Simulation summary

formula, space group, case, method, result, experiment
NaCl-type InP, -, -, PET-OMAD-S (machine-learned potential), bulk elastic modulus 80 GPa, "bulk modulus 130 GPa (NaCl, high-pressure phase, extrapolated to zero pressure, ADXD)"
monoclinic ReMoPSb3, "Cm, monoclinic", -, r²SCAN, cell volume per atom 19.4 Å3/atom, -
rhombohedral CuBiS2, "R-3m, rhombohedral", -, RPA@r2SCAN, ΔHf -0.33 eV/atom, "CuBiS2 (Pnma): formation enthalpy -138.2 kJ/mol, or -0.3581 eV/atom (298 K, EMF)"
tetragonal CsRbIrCl4Br2, "I-4m2, tetragonal", -, r²SCAN, cell volume per atom 30.2 Å3/atom, -
Zn2GeO4, R-3, -2% uniaxial strain along [0001], PET-OMAD-S+D3(BJ) (machine-learned potential), cell volume per atom 13.0 Å3/atom, unstrained Zn2GeO4 (R-3): volume 13.41 Å³/atom (diffraction)
Y6ScGaN8, P2/m, -, GW (G0W0@HSE06), threshold energy for strong absorption (10 per micrometer) 2.139 eV; reflectance R at λ = 589 nm 29.82 %; optical constant n at 589 nm 3.346; extinction coefficient at 589 nm 0.427; optical constant n at 193 nm 2.577; extinction coefficient at 193 nm 1.156, -
rhombohedral Ba3NiO4, "R-3c, rhombohedral", +0.5% (0001) biaxial strain, rigid-ion Morse (force field), cell volume per atom 19.1 Å3/atom, -
trigonal Al5InSb2As4, "P3m1, trigonal", -, HSE06, calculated VBM–CBM gap 1.26 eV, -
tetragonal CaGe2S3, "I4/mmm, tetragonal", -, TASK, effective mass of electrons 0.17 m_e, -
triclinic ScBiS3, "P-1, triclinic", -, HSE06, calculated lowest direct bandgap 2.454 eV, -
tetragonal Ti6MoCu, "I4/mmm, tetragonal", -, r²SCAN, lattice constant a 4.324 Å; lattice parameter c 13.75 Å; crystal density 5.771 g/cm^3; ⟨dNN⟩ 2.707 Å, -
monoclinic V7Mo2, "C2/m, monoclinic", P = 4 GPa, PBEsol, cell volume per atom 13.2 Å3/atom, -